Calculated properties

Formula & Functional & a-axis lattice constant [Å] & c lattice constant [Å] & Density ρ [g cm⁻³] & Mean nearest-neighbour (NN) spacing [Å] & Minimum atomic pair distance r_min [Å] & expt. \\
\hline
wurtzite InSb & GGA-PBE & 4.681 & 7.699 & 5.378 & 2.871 & 2.871 & InSb (F-43m): density = 5.78 g/cm³ (300 K); InSb (P63mc): a = 4.571, c = 7.522 Å (nanostructure, X-ray diffraction) \\